First-principles data

## NaSbF$_6$ in Fm$\bar{3}$m, No. 225, under uniaxial strain of +1.6% in the [110] direction
PBEsol results
remark: doubtful
hole conductivity effective mass (directional harmonic mean): 5.344 m0

## RuNiSi$_4$ in R$\bar{3}$m, No. 166, pressurized to 7.5 GPa
r²SCAN results
mean atomic volume: 13 Å^3/atom

## eta2-AlCu in C2/m, No. 12, under uniaxial strain of +1.2% in the [001] direction
LDA results
mean atomic volume: 13 Å^3/atom
measured: unstrained AlCu (C2/m): volume 14.03 Å³/atom (diffraction)

## InCrO$_3$ in R3c, No. 161
PBE results
a: 5.306 Å
lattice parameter c: 13.85 Å
D$_{calc}$: 6.337 g/cm³
mean nearest-neighbour distance: 2.019 Å
minimum first-shell distance around O: 1.992 Å
largest O–ligand distance in the first coordination shell: 2.290 Å

## Li$_2$CoTiO$_4$ in C2/m, No. 12
LDA+U results
net spin moment: 0.4 μB per atom

## SiSn in P63mc
PBE results
lowest q = 0 optical phonon frequency ν$_{opt}$ (minus sign if imaginary): 47.65 cm⁻¹

## Zr$_2$NbCN$_2$ in Immm, No. 71
PET-MAD-S 1.6 (machine-learned potential) results
lowest q = 0 optical phonon frequency ν$_{opt}$ (minus sign if imaginary): 145.2 cm⁻¹

## Ga3AlO6 in R-3
MACE-MPA-0 (machine-learned potential) results
relative energy vs. R3 ordering: 2.418 meV atom⁻¹

## SnCSi$_2$Se$_8$ in P3m1, No. 156
PBEsol results
remark: doubtful
average DOS within approximately ±0.4 eV of the Fermi level: 0.589 states/eV per atom

## cubic antiperovskite Na$_3$OI, (001) biaxial strain, ε = +2.4%
SevenNet-0 (machine-learned potential) results
mean atomic volume: 22 Å^3/atom

## O3-type NaCrS$_2$, (0001) biaxial strain, ε = -2%
MACE-MPA-0 (machine-learned potential) results
remark: without LO-TO splitting
top zone-centre optical mode: 309 cm⁻¹

## Sr$_2$TiSnO$_6$ in P4/mmm, No. 123
LDA results
mean atomic volume: 12 Å^3/atom

## thortveitite-type In$_2$Ge$_2$O$_7$ in C2/m, No. 12, ε = +2.4% along [001], all other strain components zero
HSEsol results
theoretical E$_g$^dir: 3.499 eV
measured: unstrained In2Ge2O7 (C2/m): band gap 4.43 eV

## AlGaO$_3$ in R3c, No. 161
RPBE results
remark: doubtful: it includes the strain energy of another functional's geometry
enthalpy of formation: -2.2 eV/atom

## GaAlAs2 in Pmc21
PBEsol results
theoretical E$_g$^dir: 0.977 eV

## Mg$_3$ZnS$_2$Se$_2$ in I4/mmm, No. 139, under uniaxial strain of +2.25% in the [100] direction
r²SCAN results
hole conductivity effective mass (directional harmonic mean): 0.451 m0

## Al$_4$Te$_2$SeS in P3m1, No. 156, lattice parameters set to Ga$_4$Te$_2$SeS values
PBEsol0 results
theoretical E$_g$^dir: 2.329 eV

## BaPbZr$_2$O$_6$ in Cmcm, No. 63
MACE-MPA-0 (machine-learned potential) results
remark: without LO-TO splitting
top zone-centre optical mode: 734 cm⁻¹

## ordered Ge$_{0.75}$Si$_{0.25}$ in Pmn2$_1$, No. 31
HSE06 results
theoretical E$_{gap}$: 0.8 eV

## IrNi$_3$Si$_8$ in R$\bar{3}$m, No. 166, (0001) biaxial strain, ε = +2.4%
GFN1-xTB (tight binding) results
mean atomic volume: 16 Å^3/atom

## Hg$_2$AsF in R3m, No. 160
PET-MAD-S 1.6 (machine-learned potential) results
enthalpy of formation: -0.5 eV/atom

## Zr$_2$TiNbN$_4$ in Pmmm, No. 47
rev-vdW-DF2 results
remark: doubtful: it includes the strain energy of another functional's geometry
enthalpy of formation: -1.7 eV/atom

## Fe$_2$GaP in P2$_1$, No. 4
PBE results
a: 4.569 Å
b lattice parameter: 4.553 Å
lattice parameter c: 4.584 Å
D$_{calc}$: 7.415 g/cm³
mean nearest-neighbour distance: 2.262 Å
lattice parameter β (conventional cell): 94.01 degrees

## CuInO2 in P63/mmc, on the lattice of CuGaO2
HSE06 results
theoretical E$_g$^dir: 3.457 eV